- ordered W0.25Mo0.75Te2 [Imm2], under 4.5 GPa pressure: r2SCAN+rVV10 hole mass (harmonic mean over directions) 1.250 m_e
- Al6CuNi3Co2 [Cm], uniaxially strained by -1.5% along [001]: EAM (force field) volume 13 Å³ per atom
- Zn3Mg3SSe5 [Cm]: LDA calculated band gap 1.8 eV
- Cd7SSe2Te4 [Cm], +1.6% biaxial strain in the (001) plane: PBE0 calculated smallest direct gap 1.811 eV
- PdPt3SiGe3 [Pm], +1.6% biaxial strain in the (010) plane, other dimensions held: r2SCAN density of states within about 0.2 eV of the Fermi level 0.242 states/eV per atom
- wurtzite GaP [P63mc], (0001)-plane biaxial strain: -1.5%: HSE06@PBE calculated band gap 2.1 eV [experiment: GaP (P63mc): band gap 2.19 eV (nanostructure, film, 10 K, photoluminescence excitation)]
- InSc2YN4 [R-3m], (10-10)-plane biaxial strain: +1%: PBEsol hole mass (harmonic mean over directions) 0.407 m_e, energy relative to the unstrained cell 2.874 meV/atom, mean in-plane stress, positive in tension 3.880 GPa
- NbAlC2 [P63mc], cell parameters taken from GaNbC2: MACE-MPA-0+D3(BJ) (machine-learned potential) (remark: without LO-TO splitting) top optical phonon 538 cm⁻¹